First-principles data

Within r2SCAN, CaAu (Cmcm) is found to have a theoretical electronic band gap of 0.00 eV.
Within r2SCAN+D4, monoclinic niobium ditelluride is found to have a theoretical electronic band gap of 0.00 eV. Measurements on it find a band gap of 0 eV (a metal, no gap).